* CuPtZr4 (I422, no. 97), (100) biaxial strain, ε∥ = +2%, ε⊥ = 0: BEEF-vdW computed band gap 0.00 eV
* Mg4Hg3CdS2Se6 (Cm, no. 8), uniaxial [010] strain of +2%: DFT (PBEsol) computed band gap 0.23 eV
* SrZnO2 (R-3m), -1% biaxial strain in the (10-10) plane: r2SCAN meta-GGA computed band gap 2.74 eV; vs experiment: SrZnO2 (Pnma): band gap 3.95 eV (nanostructure, optical absorption edge)
* HfSc2SrO6 (R-3, no. 148): GW (G₀W₀@r2SCAN) computed band gap 6.67 eV
* InGa2Al4P7 (Imm2): HSE06 hybrid DFT computed band gap 2.15 eV
* TaS2 (P42/mnm): HSE06 hybrid DFT computed band gap 0.00 eV
* ordered Al0.5Ga0.5Te (P4/nmm, no. 129), (001) biaxial strain, ε = -1%: r2SCAN meta-GGA computed band gap 0.00 eV
* CrCuSrS3 (Cmcm, no. 63), 120-degree spiral spin configuration: HSE06 hybrid DFT computed band gap 1.16 eV
* BaSrCaFeO6 (F-43m): r2SCAN meta-GGA computed band gap 0.00 eV
* chalcopyrite GaAgS2 (I-42d, no. 122), (110) biaxial strain, ε = +0.8%: HSE06 hybrid DFT computed band gap 2.24 eV; vs experiment: unstrained GaAgS2 (I-42d): band gap 2.7 eV (300 K, thermal gap)
* PbInScCl6 (P312, no. 149): HSE06 hybrid DFT computed band gap 4.33 eV
* α-Sb2Te3, under +1.12% shear between [1-100] and [0001]: HSE06+D3 computed band gap 0.37 eV; vs experiment: unstrained Sb2Te3 (rhombohedral tetradymite-type, R-3m): band gap 0.24 eV (300 K, tunnelling spectroscopy)
* In7AsSb6 (I-4m2, no. 119): r2SCAN meta-GGA computed band gap 0.00 eV
* Ag4InSn2Sb (Pmm2): HSE06 hybrid DFT computed band gap 0.00 eV
* C17H13F3O5S (P-1): HISS computed band gap 2.47 eV
* Fe2CoNb3 (P4/mmm, no. 123): DFT-LDA computed band gap 0.00 eV